Simulation summary

[PBEsol] monoclinic ZrO2 (P21/c, no. 14), +3% biaxial strain in the (001) plane, other dimensions held: computed bandgap energy = 3.54 eV; vs experimental value: unstrained ZrO2 (P21/c): band gap = 5.5 eV
[HSE06@PBE] WMoSeTe3 (P3m1): computed bandgap energy = 1.05 eV
[vdW-DF-C09] BaReO3 (P63mc, no. 186), on the lattice of SrReO3: computed bandgap energy = 0.00 eV
[HSE06] ordered WSe1.5Te0.5, freestanding sheet, +0.8% biaxial strain in its plane: computed bandgap energy = 1.83 eV
[HSE06] Be3ZnO4 (Amm2): computed bandgap energy = 5.53 eV
[PBE] Y6GaAlN8 (C2/m): computed bandgap energy = 0.52 eV
[LDA] VGe2Sb (R3m, no. 160), +3.6% biaxial strain in the (0001) plane: computed bandgap energy = 0.00 eV
[PBEsol] Li3Co2AuO6 (C2/m): computed bandgap energy = 0.00 eV
[HSE06@PBE] ordered Cd0.5Zn0.5Se (P3m1, no. 156): computed bandgap energy = 1.62 eV; vs experimental value: Cd0.5Zn0.5Se (alloy, F-43m): band gap = 2.1 eV (experimental value quoted from Adachi's 2009 compilation)
[PBEsol] LiCaHGeO4 (P21, no. 4): computed bandgap energy = 3.90 eV
[PBEsol] ordered Sc0.5In0.5N (C2/m, no. 12): computed bandgap energy = 1.73 eV
[GW (G0W0 from PBE)] MoSeTe (P-6m2, no. 187): computed bandgap energy = 0.86 eV
[r2SCAN+rVV10] cubic SrHfO3 (Pm-3m): computed bandgap energy = 4.32 eV; vs experimental value: band gap = 6.1 eV (cubic perovskite)
[r2SCAN+D3(BJ)] fluorite-type SiO2 (Fm-3m, no. 225): computed bandgap energy = 2.66 eV; vs experimental value: SiO2 (quartz, P3121): band gap = 9.0 eV (approximate)
[PBE+D3(BJ)] Sb2Te3, freestanding sheet, -1% biaxial strain in its plane: computed bandgap energy = 0.80 eV
[PBEsol] wurtzite GaP (P63mc), +2.4% uniaxial strain along [11-20], other dimensions held: computed bandgap energy = 1.05 eV; vs experimental value: GaP (P63mc): band gap = 2.19 eV (nanostructure, film, 10 K, photoluminescence excitation)
[r2SCAN] ScBN2 (P3m1, no. 156), at 4 GPa: computed bandgap energy = 2.38 eV
[LDA] In2Ga3P2As3 (Imm2, no. 44) (remark: doubtful: the gap is so narrow that the bands may be crossed or inverted): computed bandgap energy = 0.11 eV
[HSE06] MgSc2ZrO6 (P21/c, no. 14): computed bandgap energy = 5.50 eV
[HSE03] Rb2AuGaCl6 (Fm-3m, no. 225): computed bandgap energy = 0.21 eV
[PBE+D3(BJ)] WReSSe3 (P3m1, no. 156), at 2 GPa: computed bandgap energy = 0.00 eV
[revPBE] CaMg2Sb2 (P-3m1, no. 164), -0.5% uniaxial strain along [11-20]: computed bandgap energy = 0.87 eV
[PBEsol] MgCdZn2O4 (Pm): computed bandgap energy = 0.65 eV
[HSE06@PBE] Zn4SnSiO8 (I-4, no. 82), -1% biaxial strain in the (110) plane: computed bandgap energy = 3.63 eV
[PBEsol0] ZrSe2 (P-3m1): computed bandgap energy = 1.21 eV; vs experimental value: optical gap = 1.2 eV (nominal composition, actually Se-deficient, optical measurements)
[SCAN] SnHgSeTe (Pmm2, no. 25), -3% uniaxial strain along [001]: computed bandgap energy = 0.00 eV
[PBE+D3] AlCl3 (C2/m, no. 12): computed bandgap energy = 5.03 eV
[HSE06@PBE] AsTaF8 (Cmmm, no. 65), at 1 GPa: computed bandgap energy = 4.27 eV
[GFN1-xTB (tight binding)] SiC4 (R3m, no. 160): computed bandgap energy = 0.85 eV
[rev-vdW-DF2] BaPbO2 (Pma2), +3% uniaxial strain along [100], other dimensions held: computed bandgap energy = 1.65 eV
[PBEsol] CdZn5O6 (P3m1, no. 156) (remark: doubtful: the gap is so narrow that the bands may be crossed or inverted): computed bandgap energy = 0.14 eV
[r2SCAN] TaNb2VO10 (Pm, no. 6), at 1.5 GPa: computed bandgap energy = 1.20 eV